First-principles data

Formula & Symmetry & System & Method & Remark & Result & lab value \\
\hline
normal spinel Fe$_{2}$ZnO$_{4}$ & - & - & revPBE+D3 & - & Fe spin magnetic moment m$_{s}$ 3.65 μB; O spin magnetic moment m$_{s}$ 0.08 μB & ordered moment = 4 μB (for Fe, 4.2 K) \\
fcc Cs & - & - & r2SCAN0 & - & unit-cell edge length a 7.945 angstrom & - \\
Nd$_{2}$Te$_{3}$ & Pnma & using the r2SCAN-rVV10 relaxed structure & G0W0 from r2SCAN & 4f levels left out & calculated E$_{g}$ 0.71 eV & Nd2Te3 (Th3P4 type, I-43d): band gap = 0.6 eV \\
RbH$_{3}$Se$_{2}$O$_{6}$ & P2$_{1}$2$_{1}$2$_{1}$ & with r2SCAN cell and atomic positions & CAM-B3LYP & - & calculated E$_{g}$ 8.81 eV & optical gap = 4.84 eV (single crystal, 293 K, optical absorption edge) \\
berthierite (FeSb$_{2}$S$_{4}$) & - & - & PBE+U & - & unit-cell edge length a 11.544 angstrom; b-axis lattice constant 3.809 angstrom; c-axis length 14.722 angstrom & a = 11.385, b = 3.765, c = 14.147 Å (orthorhombic berthierite, Pnma setting, powder XRD, on the paper's own axes) \\
Ba$_{3}$GeS$_{5}$ & Pnma & - & r2SCANh & - & calculated E$_{g}$ 3.20 eV & band gap = 3.0 eV (orthorhombic, single crystal) \\
CoFe2O4 & Imma & - & r2SCAN meta-GGA & - & Co spin magnetic moment m$_{s}$ 2.50 μB; Fe spin magnetic moment m$_{s}$ 3.80 μB & - \\
Pt$_{3}$Ho & Pm$\bar{3}$m & - & SCAN & - & E$_{f}$ -1.19 eV/atom & - \\